- RbTe (space group Pbam): r²SCAN density 4.385 g/cm³, mean distance to the nearest neighbour 3.229 Å, lattice constant a 5.891 Å, lattice constant b 11.20 Å, lattice constant c 4.892 Å, mean distance from the Rb site to its 11 nearest neighbours 3.825 Å; vs measured: a = 11.151, b = 5.854, c = 4.821 Å (Rietveld refinement of powder diffraction data, on the paper's own axes)
- Ti-Mo-Ir compound Ti3MoIr2 (space group Cmmm, no. 65): r²SCAN+SOC volume 15.0 Å³/atom
- SrCdBiF (space group P4/nmm), +1% uniaxial strain along [110]: PBEsol+D3 calculated band gap 0.23 eV
- magnesium zinc oxide (Mg2Zn3O5) (space group Cm, no. 8): r²SCAN volume 11.8 Å³/atom
- Sr2YScNi4Zn2 (space group C222, no. 21): LDA formation energy -0.16 eV/atom
- Ni-Sn compound Ni5Sn (space group Cmmm, no. 65): HSE06 (remark: doubtful: the cells may be in different spin or electronic states, so their differences needn't come from the stated change) density of states within about 0.4 eV of the Fermi level 0.757 states/eV per atom
- Cu2CdSiSSe3 (space group Cm, no. 8), +1.6% uniaxial strain along [100]: r²SCAN volume 21.6 Å³/atom
- ScAu4Sn (space group F-43m): r²SCAN density 13.26 g/cm³, mean distance to the nearest neighbour 2.916 Å, lattice constant a 7.812 Å, mean distance from Au to its 6 nearest neighbours 2.762 Å